Ru2MoCN2 (No. 156) by DFT-PBEsol => volume 10.0 Å³/atom
Mn6FePd (Pm-3) by PET-OMat-S (machine-learned potential) (remark: not the ground state) => lowest optical phonon at the zone centre (negative if imaginary) 122.9 cm⁻¹
HfPtSe3Te (P3m1) by TPSS (remark: doubtful: it includes the strain energy of another functional's geometry) => energy of formation -0.82 eV/atom
Nb6PtPd (No. 123), ε_biax = +1% in the (110) plane by PET-OMAD-S (machine-learned potential) => volume 16.9 Å³/atom
ordered Hf0.5Ti0.5O2 (No. 119), pressurized to 10 GPa by vdW-DF-cx (remark: without LO-TO splitting) => top optical phonon 730 cm-1
Cd5Zn2O7 (No. 12) by WC (remark: doubtful: it includes the strain energy of another functional's geometry) => energy of formation -1.35 eV/atom
NbP (No. 109) by PET-MAD-S 1.6 (machine-learned potential) => bulk modulus 169 GPa; vs experiment: bulk modulus = 207 GPa (synchrotron XRD in a diamond anvil cell)
SrBeTiPb2 (P4/nmm) by PET-OMat-S (machine-learned potential) => lowest optical phonon at the zone centre (negative if imaginary) 43.74 cm⁻¹
Ti3SiS8 (C2/m) by GFN1-xTB (tight binding) => lowest optical phonon at the zone centre (negative if imaginary) 112.4 cm⁻¹
rutile-type NiF2, (001) plane strained biaxially by +1.6%, remaining dimensions unchanged by DFT-PBEsol => net moment 0.00 μB/atom
Ti4VCN4 (No. 160), uniaxial strain ε = -1% along [0001] by DFT-PBE => lattice constant a 3.004 Å, lattice constant c 36.30 Å, density 5.453 g/cm³, mean distance to the nearest neighbour 2.102 Å, shortest distance from C to its first shell of neighbours 2.070 Å, longest distance from C to its first shell of neighbours 2.116 Å
Ta3V8W (R3m), +1.2% biaxial strain in the (0001) plane by LAK => density of states within about 0.4 eV of the Fermi level 0.732 states/eV per atom
SrTiO3 (No. 38), uniaxial strain ε = +1.5% along [001] by DFT (LDA) (remark: doubtful) => energy relative to the unstrained cell 2.278 meV/atom, uniaxial stress, positive in tension 3.911 GPa
ordered Pb3Hg0.5Zn0.5S4 (No. 10) by DFT-PBE => hole mass (harmonic mean over directions) 0.627 m_e
rock salt ZnO by PET-OMat-S (machine-learned potential) => bulk modulus 160 GPa; vs experiment: bulk modulus = 191 GPa (powder, 300 K, X-ray P-V-T Birch-Murnaghan fit)
ZnTe (F-43m), +1% biaxial strain in the (001) plane, other dimensions held by DFT-PBE (remark: doubtful) => mean electronic relative permittivity 9.187, long-wavelength refractive index (mean over directions) 3.031; vs experiment: unstrained ZnTe (F-43m): electronic permittivity = 7.28; unstrained ZnTe (cubic (-43m), F-43m): refractive index = 2.91 (at 700 nm)
rock salt HfN (No. 225) by DFT-PBEsol => density 14.05 g/cm³, mean distance to the nearest neighbour 2.249 Å, lattice constant a 4.497 Å, mean distance from the Hf site to its 6 nearest neighbours 2.249 Å; vs experiment: density = 13.84 g/cm³ (fcc, theoretical density), a = 4.525 Å (rock-salt)
SnSiO4 (Cmmm) by RPBE => calculated smallest direct gap 2.238 eV
Nb2Si3C3Sn2 (No. 160) by PET-OMat-S (machine-learned potential) => lowest optical phonon at the zone centre (negative if imaginary) -57.99 cm⁻¹
H2CdGeO4 (No. 6) by HSE06@PBE => calculated smallest direct gap 3.240 eV
Hf3TiS8, sheet, -2% biaxial strain in its plane by DFT-PBE => ionization energy 5.94 eV
Ti3Ta5C4 (No. 156), uniaxial strain ε = -0.5% along [0001] by PW91 (remark: doubtful: the average over energy may be far from the value at the Fermi level itself, and can even change the other way) => density of states within about 0.4 eV of the Fermi level 0.617 states/eV per atom
L10 NiFe (No. 123) by DFT-PBE => elastic constant C11 379.4 GPa, elastic constant C12 71.60 GPa, elastic constant C13 159.8 GPa, elastic constant C33 254.5 GPa, elastic constant C44 126.8 GPa, Poisson's ratio (Hill average) 0.309
Pb2SnNbO6 (No. 123) by SevenNet-l3i5 (machine-learned potential) => bulk modulus 136 GPa
PtNiGa2 (No. 123) by AM05 => volume 13.2 Å³/atom
BiRuAl2O6 (No. 146) by DFT-PBEsol => density of states within about 0.2 eV of the Fermi level 0.430 states/eV per atom, spin polarisation near the Fermi level -92.60 %, largest spin moment on one atom 0.746 μB
Ta2WMoC4 (Amm2) by r2SCAN+SOC (remark: doubtful: it includes the strain energy of another functional's geometry) => energy of formation -0.25 eV/atom
Sb2GaAs3 (No. 119) by DFT (LDA) => energy of formation 0.17 eV/atom
ZnSnO2 (Imma), at 6 GPa by SevenNet-l3i5 (machine-learned potential) => volume 15.4 Å³/atom
ordered Hf0.5Zr0.5TaSi2 (No. 6) by DFT (LDA) => density 9.899 g/cm³, mean distance to the nearest neighbour 2.510 Å, lattice constant a 5.072 Å, lattice constant b 3.722 Å, lattice constant c 6.612 Å, β of the conventional cell 90.16 °
YGa5N6 (No. 10) by LAK => hole mass (harmonic mean over directions) 0.738 m_e
Ba2ZrPbO6 (No. 225), ε_biax = +1% in the (111) plane by DFT-PBEsol => lattice constant a 8.483 Å, density 7.280 g/cm³, mean distance to the nearest neighbour 2.267 Å, shortest distance from Ba to its first shell of neighbours 2.977 Å, longest distance from Ba to its first shell of neighbours 3.017 Å, strain normal to the (111) plane -0.776 %